Simulation summary

Ca2GeB2O7 in P-42_1m was studied in DFT-HSE06, where its calculated direct band gap equals 6.58 eV and its bandgap calculated with spin–orbit coupling (SOC) equals 6.45 eV.
Within DFT-HSE06, KLiWS4 in P2_1/m is found to have a calculated direct band gap of 2.51 eV, a bandgap calculated with spin–orbit coupling (SOC) of 2.42 eV and a calculated minimum direct band gap with spin-orbit coupling of 2.51 eV.
Cs3Pm2DySe6 in C2/m was studied in r2SCAN+rVV10 (remark: 4f levels left out), where its calculated direct band gap equals 2.45 eV.
KCaNb2O6F in Imma was studied in DFT-HSE06, where its calculated direct band gap equals 4.76 eV and its bandgap calculated with spin–orbit coupling (SOC) equals 4.40 eV.
Within DFT-r2SCAN, Li4RhIrO6 in C2 is found to have a calculated direct band gap of 0.18 eV.
Within DFT-r2SCAN, FrLuO2 in P6_3/mmc is found to have a calculated direct band gap of 3.32 eV, a bandgap calculated with spin–orbit coupling (SOC) of 2.86 eV and a calculated minimum direct band gap with spin-orbit coupling of 3.26 eV.
low-temperature lawsonite CaAl2Si2O7(OH)2·H2O in Pna2_1 was studied in DFT-HSE06, where its calculated direct band gap equals 7.13 eV and its bandgap calculated with spin–orbit coupling (SOC) equals 7.13 eV.
Within DFT-HSE06, Tl2GaCrO6 in C2/m is found to have a calculated direct band gap of 1.59 eV.
Within DFT-HSE06, RbCrTe2 in R3m is found to have a calculated direct band gap of 1.50 eV and a bandgap calculated with spin–orbit coupling (SOC) of 0.50 eV.
4H-stannic sulfide in P6_3mc was studied in DFT-HSE06, where its calculated direct band gap equals 2.39 eV, its bandgap calculated with spin–orbit coupling (SOC) equals 2.15 eV and its calculated minimum direct band gap with spin-orbit coupling equals 2.39 eV. As measured, it has a band gap of 2.22 eV (4-layer polytype, optical absorption). As measured, SnS2 (CdI2 type (C6), P-3m1) has a smallest direct gap of 2.88 eV (direct transition, optical absorption).
SrCu2Te2 in P-3m1 was studied in DFT-HSE06, where its calculated direct band gap equals 2.00 eV, its bandgap calculated with spin–orbit coupling (SOC) equals 1.52 eV and its calculated minimum direct band gap with spin-orbit coupling equals 1.78 eV.
Within DFT-HSE06, Tl4CeTe4 in C2/m is found to have a calculated direct band gap of 1.17 eV, a bandgap calculated with spin–orbit coupling (SOC) of 0.65 eV and a calculated minimum direct band gap with spin-orbit coupling of 0.95 eV.
AcCrOsO6 in P312 was studied in DFT-HSE06, where its calculated direct band gap equals 1.33 eV.
Within DFT-HSE06, TlH3Cl6 in R3m is found to have a calculated direct band gap of 3.15 eV, a bandgap calculated with spin–orbit coupling (SOC) of 3.01 eV and a calculated minimum direct band gap with spin-orbit coupling of 3.17 eV.
Within DFT-r2SCAN, CeYO2S in P3m1 is found to have a calculated direct band gap of 0.49 eV.
Within DFT-HSE06, SrCaCuF6 in P-31c is found to have a calculated direct band gap of 4.47 eV.